Simulation summary

LDA run on Rb₂PbCl₄ [C2/m] finished: calculated band gap = 3.1 eV
SCAN run on Mg₇Sn [Fm3̄m], under biaxial strain of +2% in the (001) plane finished: calculated band gap = 0.0 eV
MS-PBEl run on CuAg5As2S8 [C2], at 2 GPa finished: calculated band gap = 0.7 eV
DSH run on C₂₀H₁₂Cl₂N₄O₄ [Cc] finished: calculated band gap = 3.7 eV
vdW-DF2 run on CrSiO₃ [Pmma], moments aligned in the same direction finished: calculated band gap = 0.5 eV
rMS-RPBEl run on U₂Ru₂Ga [P4/mbm] finished: calculated band gap = 0.0 eV
PBEsol run on GaVSe4 [Pnc2] finished: calculated band gap = 0.0 eV
HSE06 run on Ta2AlC MAX phase [P63/mmc], at 5 GPa finished: calculated band gap = 0.0 eV; vs observed: Ta2AlC (211 MAX phase, P63/mmc) at ambient pressure: band gap 0 eV (a metal, no gap)
HSE06 run on Mg₂Zn₅S₇ [R3m] finished: calculated band gap = 3.4 eV
HSE06 run on NbPd₂ [Immm], +3% strain along the [100] axis, no transverse cell relaxation finished: calculated band gap = 0.0 eV
HSE06 run on In₅AlP₆ [Pm], under biaxial strain of +1.5% in the (010) plane finished: calculated band gap = 1.5 eV
HSE12s run on hexagonal zirconium monoxide [P6̄2m], at 5 GPa finished: calculated band gap = 0.0 eV
HSE06 run on CaMn₂O₃ [Immm] finished: calculated band gap = 2.3 eV
TM run on Y₃PdZn₂ [P4/mmm], +2.4% strain along the [001] axis, no transverse cell relaxation finished: calculated band gap = 0.0 eV
HSEsol run on IrGe [P6₃/mmc] finished: calculated band gap = 0.0 eV; vs observed: IrGe (phase not stated): band gap 0 eV (a metal, no gap)
N12-SX run on MgCu₂GeSe₄ [I4̄] finished: calculated band gap = 1.4 eV
r2SCAN+D3(BJ) run on Mo₄Se₆TeS [P1] finished: calculated band gap = 0.0 eV
r2SCAN run on tetragonal barium molybdate finished: calculated band gap = 4.5 eV; vs observed: optical gap 4.47 eV (scheelite, powder, ball-milled 30 min at 850 rpm, crystallite size 27 nm, UV-Vis absorption)
HSE06 run on Nb₂Co₅NiAl₄ [I4/mmm] finished: calculated band gap = 0.0 eV
HSE06 run on BaNiO₂ [Cmcm], under biaxial strain of +0.8% in the (100) plane finished: calculated band gap = 3.0 eV
HSE06 run on Sn₃Ge₂SiN₈ [R3m], -0.5% strain applied along the [11̄00] axis finished: calculated band gap = 2.1 eV
HSE06 run on Bi₂Si₃O₉ [P6₃/m], under biaxial strain of +0.75% in the (101̄0) plane finished: calculated band gap = 5.1 eV
PBEsol0 run on Cu₃AgGa₂Al₂Te₈ [C2], under biaxial strain of +1.6% in the (001) plane finished: calculated band gap = 1.4 eV
vdW-DF-C09 run on AlGaPbBr₆ [R3], +1% strain along the [112̄0] axis, no transverse cell relaxation finished: calculated band gap = 2.7 eV
HSE06 run on TiHf₅NiPt [Pmm2] finished: calculated band gap = 0.0 eV
HSEsol run on In₄Al₂P₅As [P3m1], +1.6% equibiaxial strain in (0001), other strain components zero finished: calculated band gap = 1.4 eV
PBEsol run on Ca₅Ir₃S₁₂ [P6̄2m], +1.6% strain applied along the [11̄00] axis finished: calculated band gap = 0.0 eV
GW (G0W0 from PBEsol) run on BaTa₂Se₂S₄ [Cm] finished: calculated band gap = 1.9 eV
LDA run on γ-iron disilicide finished: calculated band gap = 0.0 eV; vs observed: FeSi2 (beta (orthorhombic), Cmce): band gap 0.81 eV (single crystal, 4 K, optical transmission)
HSE06 run on Y₆Ag₄AlGa [C2/m], +2.4% equibiaxial strain in (010), other strain components zero finished: calculated band gap = 0.0 eV
HSE06 run on Ca₃Ag₂Sn [P4/mmm], with the lattice vectors of Ca₃Ag₂Ga finished: calculated band gap = 0.0 eV
r2SCAN run on Ba₂TiRuO₆ [P4/mmm] finished: calculated band gap = 0.0 eV